Compound; Space group; Case; Functional; Remark; Result; lab value
monoclinic CuIn2Al3O8; Cm, #8; -; MACE-MPA-0 (machine-learned potential); -; "modulus of rigidity (Hill average) 59.71 GPa; E_Hill 159.1 GPa; ν (Hill average) 0.332; polycrystalline longitudinal sound velocity 6.737 km/s; transverse wave speed cT in a polycrystalline solid 3.376 km/s; Debye temperature from elastic constants 501.4 K"; -
Cs3Cl2Br; Immm; -; DFT (PBEsol); -; "modulus of rigidity (Hill average) 6.31 GPa; E_Hill 16.44 GPa; ν (Hill average) 0.303; polycrystalline longitudinal sound velocity 2.510 km/s; transverse wave speed cT in a polycrystalline solid 1.334 km/s"; -
monoclinic Ga6AlSb2As5; Cm, #8; -; PET-OMAD-S (machine-learned potential); -; "modulus of rigidity (Hill average) 34.10 GPa; E_Hill 85.60 GPa; ν (Hill average) 0.255; empirically estimated Vickers hardness 5.149 GPa; polycrystalline longitudinal sound velocity 4.470 km/s; transverse wave speed cT in a polycrystalline solid 2.563 km/s"; -
orthorhombic ordered Sn1.5Ge0.5C; Cmc21, #36; -; PET-MAD-S 1.6 (machine-learned potential); -; "modulus of rigidity (Hill average) 52.41 GPa; E_Hill 132.4 GPa; ν (Hill average) 0.263; empirically estimated Vickers hardness 7.914 GPa; polycrystalline longitudinal sound velocity 5.034 km/s; transverse wave speed cT in a polycrystalline solid 2.854 km/s"; -
orthorhombic CoRh; Cmcm, #63; -; PET-OMat-S (machine-learned potential); not the ground state; "modulus of rigidity (Hill average) 93.31 GPa; E_Hill 236.1 GPa; ν (Hill average) 0.265; polycrystalline longitudinal sound velocity 5.260 km/s; transverse wave speed cT in a polycrystalline solid 2.974 km/s; Debye temperature from elastic constants 421.7 K"; -
trigonal ordered HgS0.25Se0.75; P3m1, #156; -; PET-MAD-S 1.6 (machine-learned potential); -; "modulus of rigidity (Hill average) 14.47 GPa; E_Hill 39.46 GPa; C11 67.33 GPa; C12 40.79 GPa; C13 33.97 GPa; C33 81.41 GPa"; -
orthorhombic IrNiGeSi; Pmn21, #31; -; SevenNet-l3i5 (machine-learned potential); -; "modulus of rigidity (Hill average) 39.83 GPa; E_Hill 110.2 GPa"; -
trigonal In2B5AlN8; P3m1, #156; -; PET-MAD-S 1.6 (machine-learned potential); -; "modulus of rigidity (Hill average) 107.2 GPa; E_Hill 280.0 GPa; C11 349.1 GPa; C12 161.3 GPa; C13 127.5 GPa; C33 700.8 GPa"; -
tetragonal NaMgBi; P4/nmm, #129; -; DFT (PBEsol); -; "modulus of rigidity (Hill average) 14.09 GPa; E_Hill 35.78 GPa; C11 59.89 GPa; C12 6.66 GPa; C13 13.59 GPa"; -
monoclinic Y2GeSiO7; C2/m, #12; C2/m ordering, 100% unlike pairs; SevenNet-l3i5+D3(BJ) (machine-learned potential); -; "modulus of rigidity (Hill average) 49.15 GPa; E_Hill 130.8 GPa; highest Gamma-point phonon wavenumber of the calculated cell 994.8 1/cm; energy relative to the ordered Cm structure 0.298 meV per atom"; -
tetragonal YSc2InN4; I4/mmm, #139; -; DFT-LDA; -; "modulus of rigidity (Hill average) 128.6 GPa; E_Hill 318.6 GPa; C11 368.6 GPa; C12 108.0 GPa; C13 127.8 GPa"; -
tetragonal Sr2NbSnO6; P4/mmm, #123; -; CHGNet 0.3.0 (machine-learned potential); -; "modulus of rigidity (Hill average) 58.15 GPa; E_Hill 154.7 GPa; C11 277.2 GPa; C12 92.70 GPa; C13 90.10 GPa; C33 269.5 GPa"; -
ZrTaSiGe; Pmm2; -; PET-OMAD-S (machine-learned potential); -; "modulus of rigidity (Hill average) 54.48 GPa; E_Hill 144.6 GPa"; -
monoclinic ordered NbAs0.5P1.5; Cm, #8; -; MACE-MPA-0 (machine-learned potential); -; "modulus of rigidity (Hill average) 77.34 GPa; E_Hill 200.6 GPa; ν (Hill average) 0.297; polycrystalline longitudinal sound velocity 6.706 km/s; transverse wave speed cT in a polycrystalline solid 3.605 km/s; Debye temperature from elastic constants 471.2 K"; -
rhombohedral SrHfC3N6; R3, #146; -; PET-OMAD-S (machine-learned potential); -; "modulus of rigidity (Hill average) 19.16 GPa; E_Hill 48.83 GPa; C11 52.86 GPa; C12 29.06 GPa; C13 17.98 GPa; C33 92.45 GPa"; -
orthorhombic germanium; Cmcm, #63; -; PET-OMat-S (machine-learned potential); -; "modulus of rigidity (Hill average) 34.20 GPa; E_Hill 82.66 GPa; ν (Hill average) 0.209; empirically estimated Vickers hardness 5.164 GPa; polycrystalline longitudinal sound velocity 4.462 km/s; transverse wave speed cT in a polycrystalline solid 2.708 km/s"; Ge (Fd-3m): shear modulus = 55 GPa (polycrystal, 298 K), Young's modulus = 128 GPa, Poisson's ratio = 0.207 (isotropic average of measured elastic constants), microindentation hardness = 7.644 GPa, longitudinal speed of sound = 5.41 km/s, transverse speed of sound = 3.18 km/s (298 K, quasi-isotropic)